DFT results

LDA gives the (100) IrPtSi2 surface (space group Pmn21, #31) (3.5 Å thick) an avg. NN distance rNN of 2.359 Å, a vertical distance between the film's topmost and bottommost nuclei of 2.436 Å and a shortest interatomic distance d_min of 2.359 Å.

PBEsol predicts that the neutral Ti vacancy (V_Ti) in TiSi2O6 (space group C222, #21) (36 atoms per supercell, pure elements as reference) has a defect formation energy of 17.1 eV.

PBE gives the neutral As vacancy (V_As) (site 5 of 6) in InGa2Al3As6 (space group Pm, #6) (24 atoms per supercell, pure elements as reference) (remark: doubtful: it includes the strain energy of another functional's geometry) a defect formation energy of 2.0 eV.

PBEsol gives CuAu-type copper indium diselenide (remark: doubtful) a Hill shear modulus of 21.39 GPa, a Hill Young's modulus EH of 57.71 GPa, an elastic modulus C11 of 99.57 GPa, an elastic modulus C12 of 37.40 GPa, an elastic modulus C13 of 54.44 GPa and an elastic modulus C33 of 80.75 GPa. Experiment gives CuInSe2 (I-42d) a shear modulus of 21.81 GPa (polycrystal, 295 K, from pulse-echo speeds of sound). Experiment gives CuInSe2 (chalcopyrite, I-42d) a Young's modulus of 68.8 GPa (ultrasound).

PBE gives a Cr substitutional on W (Cr_W) in a sheet of WSSe (14.3% Cr doping) (remark: doubtful) a VBM depth below vacuum of 5.0 eV.

PBEsol gives the (11-20) surface of HfN (space group P63mc) (6.9 Å film) a specific surface energy of 1.4 J/m².

r²SCAN+D3(BJ) predicts that the (001) surface of In (space group I4/mmm) (15.7 Å film) has a vacuum work function of 4.0 eV. Experiment gives In (I4/mmm) a work function of 4.1 eV.

PBEsol predicts that KMgAs (space group P63mc, #186) has a formation energy of -0.5 eV atom⁻¹.

PBE+D3(BJ) predicts that Mo3Se4 (space group R-3m, #166) has an electronic density of states near the Fermi level (within about 0.2 eV) of 0.588 states/eV per atom.

PBEsol predicts that the (001) surface of rock-salt GaN (space group Fm-3m) (10.6 Å film) has a specific surface energy of 1.1 J/m².

RPBE gives the (100) In2GaP3 surface (space group I-4m2, #119) (6.1 Å thick) an electron affinity of 4.6 eV.

GFN1-xTB (tight binding) gives Al5Ga3B2As10 (space group R3m, #160) (remark: doubtful: the cell and its end members may not have kept one structure) a formation energy referenced to the R3m phases of Ga4BAs5 and Al4BAs5 of -15.74 meV/atom.

PBE predicts that the (10-10) CoNi2Si6 surface (space group P-3m1, #164) (13.2 Å thick) (remark: doubtful) has an electronic density of states near the Fermi level (within about 0.2 eV) of 0.316 states/eV per atom.

PET-OMat-S (machine-learned potential) predicts that the (100) CoCu4 surface (space group C2/m, #12) (7.3 Å thick) has a specific surface energy of 1.8 J/m².

PBEsol predicts that Ga2CO (space group P3m1) has a lowest ω_opt(Γ) (< 0 if imaginary) of 112.4 cm⁻¹.

r2SCAN gives Pt3Li3ZnSn (space group Pmm2) an electronic density of states near the Fermi level (within about 0.4 eV) of 0.370 states/eV per atom.

PBE predicts that the neutral F interstitial (F_i) in HfZr3O8 (space group I-42m, #121) (24-atom supercell) has a largest host-atom relaxation distance of 1.132 Å.

PBE predicts that the (001) scheelite-type yttrium orthovanadate surface (space group I41/a, #88) (5.7 Å thick) has a specific surface energy of 0.6 J/m².

PBEsol gives neutral antisite Si on the Sn sublattice (Si_Sn) (6-fold site) in Sn3Ge2SiN8 (space group C2/m, #12) (28-atom supercell) a calculated largest Eg near the Fermi energy of 1.145 eV and a calculated energy of the lowest unoccupied state relative to the highest occupied state of 1.145 eV.

PBEsol+D3(BJ) gives the (010) AgCuS2 surface (space group P21/c, #14) (7.0 Å thick) an electron affinity of 5.3 eV.

MACE-MPA-0+D3(BJ) (machine-learned potential) predicts that Hf2TiZrS8 (space group P2/m, #10) has a Hill shear modulus of 26.04 GPa, a Hill Young's modulus EH of 65.43 GPa, a highest Γ-point phonon frequency of the simulation cell of 335.8 cm⁻¹ and a Poisson's ratio from the Hill-averaged bulk and shear moduli of 0.256.

PBEsol predicts that the (0001) 4H-copper surface (18.7 Å thick) (remark: doubtful: the k-mesh, or the interpolation on it, may be too coarse) has a vacuum work function of 5.0 eV. As measured, Cu (Fm-3m) has a work function of 4.7 eV (approximate value, photoelectric).

PET-OMat-S (machine-learned potential) gives a neutral B self-interstitial (B_i) in Mo2CB (space group R-3m, #166) (28 atoms per supercell, pure elements as reference) a defect formation energy of 0.4 eV.

r2SCAN predicts that the neutral Mo vacancy (V_Mo) in molybdenum(VI) oxide-II (O-rich limit, 32-atom supercell) (remark: doubtful: it includes the strain energy of another functional's geometry) has a defect formation energy of 3.2 eV.

SCAN gives PtPdGeSi (space group Pmn21) an electronic density of states near the Fermi level (within about 0.2 eV) of 0.236 states/eV per atom.

PBE gives a two-dimensional structure of In8Se4TeS3 an electron affinity of 4.5 eV.

PBE gives the neutral O vacancy (V_O) (site 2 of 3) in RuIr3O8 (space group Cmmm, #65) (24-atom supercell) a mean outward relaxation of the nearest neighbours around the defect of -0.135 Å and a largest host-atom relaxation distance of 0.223 Å.

TPSS predicts that the (100) Mg5SSe3Te surface (space group Imm2, #44) (4.3 Å thick) (remark: doubtful: it includes the strain energy of another functional's geometry) has a specific surface energy of 0.4 J/m².

SevenNet-0 (machine-learned potential) gives chalcopyrite-type ZGP a formation energy of -0.2 eV atom⁻¹. As measured, ZnGeP2 (I-42d) has a formation enthalpy of -96.7 kJ/mol.

PET-MAD-S 1.6 (machine-learned potential) gives TaNbN2 (space group Imm2, #44) a lowest ω_opt(Γ) (< 0 if imaginary) of 209.8 cm⁻¹.

PET-OMAD-S (machine-learned potential) gives a neutral Hf vacancy in HfZrTiN3 (space group P3m1) (24-atom cell, from the pure elements) a defect formation energy of 3.3 eV.

PBEsol predicts that the (100) CeCo2Si2 surface (space group I4/mmm, #139) (7.8 Å thick) (remark: doubtful) has an electronic density of states near the Fermi level (within about 0.2 eV) of 1.127 states/eV per atom.